Simulation summary

CaBiO3 (R3) (at 15 GPa) was studied in r2SCAN+D3(BJ)-ATM (remark: without LO-TO splitting), where its highest phonon wavenumber at q = 0 (without LO–TO splitting) equals 686 1/cm.

NbCo2Cu (Fm-3m, #225) was studied in DFT-HSE06, where its mean density of states in a window of roughly ±0.2 eV centred on E_F equals 0.162 states/eV per atom and its average band velocity magnitude at E_F equals 3.861 10⁵ m/s.

Within DFT-HSE06, Sr2PdGa3 (P-6m2, #187) is found to have a mean density of states in a window of roughly ±0.4 eV centred on E_F of 0.526 states/eV per atom, a polycrystalline shear modulus in the Voigt-Reuss-Hill approximation of 19.41 GPa, an E_Hill of 50.97 GPa, an elastic stiffness constant C11 of 89.31 GPa, an elastic stiffness constant C12 of 41.29 GPa and an elastic stiffness constant C13 of 38.57 GPa.

NiAgCu2 (P2/m, #10) was studied in PET-OMat-S (machine-learned potential) (remark: without LO-TO splitting), where its highest phonon wavenumber at q = 0 (without LO–TO splitting) equals 257 1/cm.

Within PET-OMat-S (machine-learned potential), ordered Mg0.2Cd0.8Te (I-4m2, #119) is found to have a mean atomic volume of 36.0 Å^3/atom.

LuInO3 (Imma, #74) was studied in MACE-MPA-0 (machine-learned potential), where its mean atomic volume equals 13.4 Å^3/atom.

Within DFT-r2SCAN, Ge2Pb7C (R3m, #160) is found to have a formation energy per atom of 0.57 eV atom⁻¹.

Within DFT-r2SCAN, TiO (P-62m, #189) is found to have a c-axis resistivity–mean free path product of 58.15 10⁻¹⁶ Ω m².

W2Ru3Ir3 (P-6m2, #187) was studied in DFT-PBEsol (remark: without LO-TO splitting), where its highest phonon wavenumber at q = 0 (without LO–TO splitting) equals 249 1/cm.

Within DFT-r2SCAN, spinel Mg2GeO4 is found to have a mean atomic volume of 10.0 Å^3/atom. Experimentally, it has a volume of 10.01 Å³/atom (diffraction).

Sr2AuN (R3m, #160) was studied in PET-MAD-S 1.6 (machine-learned potential), where its elastic stiffness constant C44 equals 26.77 GPa, its Poisson's ratio (Hill) equals 0.283, its longitudinal acoustic velocity (polycrystalline average) equals 3.612 km/s, its polycrystalline transverse sound velocity equals 1.986 km/s and its Debye temperature (elastic) equals 228.3 K.

Within DFT-r2SCAN, BAl4As4Sb (Imm2, #44) (remark: doubtful) is found to have a hole effective mass m_h* harmonically averaged over directions of 0.366 mₑ.

BiSb3P4Te4 (P1, #1) was studied in r2SCAN+D3(BJ), where its effective mass of electrons equals 0.45 mₑ.

Si3GeSn2 (P3m1, #156) (-2.25% biaxial strain in the (0001) plane, other dimensions held) was studied in GFN1-xTB (tight binding), where its strain energy E_s equals 13.29 meV atom⁻¹ and its mean biaxial stress (tension positive) equals -3.799 GPa.

Within DFT (LDA), 1T-HfS2 (P-3m1) (at 8 GPa) is found to have a lowest ω_opt(Γ) (< 0 if imaginary) of 177.9 1/cm.

CdZn5O6 (P31m, #157) was studied in DFT-HSE06, where its calculated energy gap equals 2.12 eV.

Within HSE12s+SOC, Ti4AuSiN2 (P-6m2, #187) is found to have a mean density of states in a window of roughly ±0.2 eV centred on E_F of 0.317 states/eV per atom.

Within DFT-PBEsol, Ba2Li2CoO2Se2 (I4/mmm, #139) is found to have a magnetic moment of 0.25 μB per atom.

Within PET-MAD-S 1.6+D3(BJ) (machine-learned potential), ordered GaP0.6As0.4 (Imm2, #44) is found to have a mean atomic volume of 20.9 Å^3/atom.

GaAlNP (P3m1) (-1.5% uniaxial strain along [11-20]) was studied in DFT-PBEsol, where its mean atomic volume equals 15.0 Å^3/atom.

Within DFT-r2SCAN, ordered Hf0.5Zr0.5Ni2B2 (Cmmm, #65) is found to have a calculated density of 8.925 g/cc, an average nearest-neighbour interatomic distance of 2.082 Å, a length of lattice vector a of 4.834 Å, a lattice constant b of 8.721 Å, a unit-cell parameter c of 4.835 Å and an average distance from Hf to its 16 nearest neighbors of 2.672 Å.

Within DFT-r2SCAN, LiAgAl2Te4 (I-42m, #121) (remark: doubtful) is found to have an effective mass of electrons of 0.20 mₑ.

Within DFT-PBEsol, Ga3SnCN3 (Pm) (remark: doubtful: two programs disagree under PBEsol) is found to have a long-wavelength index of refraction (isotropic average) of 2.683.

CaPdAs2O6 (R3, #146) was studied in DFT-PBEsol (remark: doubtful: the cell may not be fully relaxed), where its hole effective mass m_h* harmonically averaged over directions equals 6.016 mₑ.